Calculated properties

Compound, Space group, Theory, Remark, Cell volume per atom [A^3/atom], measured
wurtzite magnesium telluride, P6_3mc, LDA, -, 32.5, volume 33.00 Å³/atom (diffraction)
orthorhombic Zn3CdP8, C222, PBEsol, -, 18.9, -
tetragonal NiBNBi, P4/nmm, PBE+D3(BJ), -, 13.0, -
ScInGa2Al2N6, Cm, r2SCAN, -, 12.2, -
GaAs (gallium(III) arsenide), -, PBE+D3, -, 23.5, volume 22.59 Å³/atom (diffraction)
monoclinic HfVO4, P2_1/c, PET-OMat-S (machine-learned potential), -, 11.5, -
rhombohedral InAg3O2, R-3m, MACE-MPA-0 (machine-learned potential), -, 19.6, -
BaSr3Zr4O12, Pm, rigid-ion Morse (force field), doubtful, 14.3, -
rhombohedral InGaAsSb, R3m, PBE, -, 30.1, -
monoclinic SiC (silicon carbide), C2, PET-OMat-S (machine-learned potential), -, 10.8, "SiC (24-layer polytype, R3m): volume 10.37 Å³/atom (diffraction)"
orthorhombic CrGeTe2, Pnnm, PBEsol, -, 24.2, -
BiSbO4, Cmmm, MACE-MPA-0 (machine-learned potential), -, 14.7, "BiSbO4 (C2/c): volume 12.86 Å³/atom (293 K, diffraction)"
tetragonal Sr2HfSnO6, I4/m, SevenNet-0 (machine-learned potential), -, 13.8, -
orthorhombic BP (boron phosphide), Fmm2, rev-vdW-DF2, -, 16.3, BP (F-43m): volume 11.77 Å³/atom (diffraction)
tetragonal HfNbCN, P4/mmm, PBEsol, -, 11.3, -
TaReS2Te2, Imm2, PBEsol, -, 22.2, -
monoclinic SnGeSe4, P2/m, PBE+D3(BJ), -, 23.8, -
tetragonal CoNi2Fe, P4/mmm, EAM (force field), -, 11.1, -
rhombohedral MgZnSe2, R3m, PBE, -, 25.2, -
orthorhombic AlIn2GaTe3Se, Immm, WC, -, 26.6, -
orthorhombic Hg3Se2Te, Imm2, PBE, -, 32.8, -
trigonal AlIn2Ga3Sb6, P31m, PBEsol, -, 30.6, -
monoclinic In4PAsSb2, Pm, PBEsol, -, 30.5, -
NiAs-type nickel(II) telluride, P6_3/mmc, PBEsol, -, 17.6, volume 18.15 Å³/atom (diffraction)